First-principles data

kesterite Cu2ZnSnSe4 [I-4], +4.5% shear strain between [110] and [001] / DFT (PBEsol) (remark: without LO-TO splitting) / maximum zone-center phonon frequency (no LO-TO splitting) 224 1/cm; vs observed: unstrained Cu2ZnSnSe4 (I-4): highest zone-centre phonon = 236 cm⁻¹ (powder, Raman)
CdMgS₂ [R3m] / r2SCAN meta-GGA / V/N 24.0 Å³/atom
BeZn2S3 [Imm2] / DFT (PBEsol) (remark: without LO-TO splitting) / maximum zone-center phonon frequency (no LO-TO splitting) 547 1/cm
AuCs₃Rb₂Sb₂ [R3̄m] / r2SCAN meta-GGA / static k value 12.3